DFT results

Calculations on orthorhombic Sc<sub>2</sub>S<sub>2</sub>Te in Immm, no. 71 with hybrid DFT (HSE06) yield a volume per atom of 25.1 Å³/atom.
Calculations on tetragonal MoPt in P4/nmm, no. 129 with DFT (LDA) yield a volume per atom of 14.8 Å³/atom.
With DFT (PBEsol), we obtain for half-Heusler ScPdSb (+0.5% isotropic strain within the (001) plane) a volume per atom of 20.9 Å³/atom.
With HISS+SOC, we obtain for orthorhombic Ba<sub>6</sub>NaCd<sub>2</sub>In<sub>3</sub> in Immm, no. 71 a volume per atom of 39.9 Å³/atom.
With DFT (PBEsol), we obtain for cubic ordered Ba<sub>0.5</sub>Sr<sub>0.5</sub> in Pm-3m, no. 221 a volume per atom of 55.2 Å³/atom.
Calculations on trigonal PbGeSi<sub>4</sub> in P3m1, no. 156 with DFT (PBEsol) yield a volume per atom of 23.2 Å³/atom.
With r2SCAN+D3(BJ)-ATM, we obtain for orthorhombic K<sub>2</sub>Na<sub>2</sub>MgZn<sub>3</sub>P<sub>4</sub> in Fmm2, no. 42 (+2% uniaxial strain parallel to [100]) a volume per atom of 21.2 Å³/atom.
Calculations on tetragonal ordered Mg<sub>0.5</sub>Zn<sub>0.5</sub>Te in P-4m2, no. 115 (-0.75% isotropic strain within the (001) plane) with PET-OMAD-S+D3(BJ) (machine-learned potential) yield a volume per atom of 29.2 Å³/atom.
With DFT (PBEsol), we obtain for monoclinic NbOsRh<sub>2</sub> in C2/m, no. 12 a volume per atom of 14.4 Å³/atom.
With SCAN+rVV10, we obtain for cubic francium astatide (FrAt) in Pm-3m, no. 221 a volume per atom of 52.1 Å³/atom.
With DFT (r2SCAN), we obtain for monoclinic La<sub>6</sub>As<sub>2</sub>PSb<sub>3</sub> in C2/m, no. 12 a volume per atom of 32.1 Å³/atom.
With PET-OMat-S (machine-learned potential), we obtain for tetragonal ordered NaCl<sub>0.5</sub>I<sub>0.5</sub> in I-42d, no. 122 a volume per atom of 37.4 Å³/atom.
In the lab, unstrained BaTiO3 (R3m) shows a volume of 12.84 Å³/atom (diffraction). With DFT (PBEsol), we obtain for rhombohedral BTO (+2.4% isotropic strain within the (0001) plane) a volume per atom of 13.2 Å³/atom.
In experiments on LaAu2Si2 (I4/mmm), the volume is 19.15 Å³/atom (diffraction). With PET-OMat-S (machine-learned potential), we obtain for LaAu2Si2 in Fmmm a volume per atom of 19.8 Å³/atom.
With DFT (PBEsol), we obtain for orthorhombic Ta<sub>3</sub>Ru in Cmcm, no. 63 a volume per atom of 16.4 Å³/atom.
Experimentally, SrNiF6 (R-3m) has a volume of 12.02 Å³/atom (diffraction). With DFT (PBEsol), we obtain for rhombohedral SrNiF<sub>6</sub> in R-3m, no. 166 a volume per atom of 12.1 Å³/atom.
When NaIO3 (Pna21) is measured, the volume is 14.94 Å³/atom (diffraction). With vdW-DF3-opt2, we obtain for rhombohedral sodium iodate (NaIO<sub>3</sub>) in R3m, no. 160 a volume per atom of 17.2 Å³/atom.
Experimentally, unstrained CdS (F-43m) has a volume of 24.81 Å³/atom (diffraction). Calculations on zinc-blende cadmium sulphide (+1% isotropic strain within the (110) plane) with DFT (r2SCAN) yield a volume per atom of 25.7 Å³/atom.
With r2SCAN-L, we obtain for tetragonal Sc<sub>3</sub>Zr in P4/mmm, no. 123 a volume per atom of 24.1 Å³/atom.
With PET-MAD-S 1.6 (machine-learned potential), we obtain for AlPt2Zn2Ga2 in R-3m a volume per atom of 15.5 Å³/atom.
With DFT (LDA), we obtain for Cr3N2 in R-3m (-2.4% uniaxial strain along [1-100]) a volume per atom of 8.3 Å³/atom.
Calculations on tetragonal ordered In<sub>0.4</sub>Al<sub>0.6</sub>N in I-4m2, no. 119 with DFT (LDA) yield a volume per atom of 12.0 Å³/atom.
Calculations on trigonal InGa<sub>2</sub>N<sub>2</sub>As in P3m1, no. 156 (P = 5 GPa) with DFT (PBEsol) yield a volume per atom of 15.5 Å³/atom.
Calculations on rhombohedral CaAu<sub>2</sub>Si in R-3m, no. 166 with HSE12s yield a volume per atom of 21.3 Å³/atom.